Calculated properties

clausthalite (PbSe) was studied in RPBE, where its atomic volume equals 31.0 A^3/atom. As measured, PbSe (Fm-3m) has a volume of 28.71 Å³/atom (diffraction).

Zn$_2$HfPbO$_6$ (No. 146) was studied in SevenNet-l3i5+D3(BJ) (machine-learned potential), where its atomic volume equals 12.1 A^3/atom.

Within GGA-PBE, SnSiO4 (P-421m) is found to have an atomic volume of 10.2 A^3/atom.

Within r2SCAN meta-GGA, PdPtPI (No. 156) is found to have an atomic volume of 20.1 A^3/atom.

Within MEAM (force field), Mn$_2$Co$_3$Ni$_3$ (No. 115) (+1% [001] uniaxial strain) is found to have an atomic volume of 11.3 A^3/atom.

ordered GeTe$_{0.5}$Se$_{0.5}$ (No. 160) (-2% (0001) biaxial strain) was studied in GGA-PBE, where its atomic volume equals 25.4 A^3/atom.

Within PET-OMAD-S+D3(BJ) (machine-learned potential), ordered HfSn$_{0.5}$Ge$_{0.5}$O$_4$ (No. 71) is found to have an atomic volume of 11.4 A^3/atom.

Within rev-vdW-DF2, SnMoTe4 (P3m1) is found to have an atomic volume of 28.3 A^3/atom.

Zn3BN3 (P4/mmm) was studied in rVV10, where its atomic volume equals 10.9 A^3/atom.

RuCo$_2$NiSi$_8$ (No. 47) (-0.75% (001) biaxial strain) was studied in GFN1-xTB (tight binding), where its atomic volume equals 14.5 A^3/atom.

Within r2SCAN meta-GGA, Ba$_2$HgH$_6$ (No. 139) is found to have an atomic volume of 15.0 A^3/atom.

cubic GaN was studied in PBEsol+D3, where its atomic volume equals 11.4 A^3/atom. Measurements on GaN (P63mc) find a volume of 11.52 Å³/atom (diffraction).

ordered Ta$_{0.5}$Nb$_{0.5}$C (No. 187) was studied in GGA-PBEsol, where its atomic volume equals 11.3 A^3/atom.

Within PET-OMat-S+D3(BJ) (machine-learned potential), GaS (No. 186) is found to have an atomic volume of 21.4 A^3/atom. Experiment gives GaS (P63/mmc) a volume of 21.57 Å³/atom (diffraction).

Within PET-OMat-S (machine-learned potential), Li$_2$O (No. 224) is found to have an atomic volume of 12.2 A^3/atom. When Li2O (Fm-3m) is measured, the volume is 8.26 Å³/atom (diffraction).

Within PET-OMAD-S (machine-learned potential), NbW2IrO8 (Cmmm) is found to have an atomic volume of 11.2 A^3/atom.

TaNb$_2$N$_3$ (No. 187) was studied in GGA-PBEsol, where its atomic volume equals 10.6 A^3/atom.

Within GGA-PBEsol, LiGaO2 (P41212) is found to have an atomic volume of 11.2 A^3/atom. When LiGaO2 (Pna21) is measured, the volume is 10.75 Å³/atom (diffraction).

CuPt-ordered In2PAs (R3m) was studied in PET-OMAD-S (machine-learned potential), where its atomic volume equals 26.8 A^3/atom.

In3Te4 (R-3m) (+1.6% biaxial strain in the (0001) plane) was studied in DFT-LDA, where its atomic volume equals 29.9 A^3/atom.

Within SevenNet-l3i5 (machine-learned potential), AlWN$_2$ (No. 194) is found to have an atomic volume of 9.9 A^3/atom.

CdTiO$_2$Cl$_2$ (No. 25) was studied in vdW-DF-cx, where its atomic volume equals 18.3 A^3/atom.

Fe (No. 229) (Fmmm symmetry prior to relaxation) was studied in SevenNet-l3i5 (machine-learned potential), where its atomic volume equals 11.5 A^3/atom. Experiment gives Fe (Im-3m) a volume of 11.77 Å³/atom (300 K, diffraction).

NiIBr (No. 160) was studied in DFT-LDA, where its atomic volume equals 24.6 A^3/atom.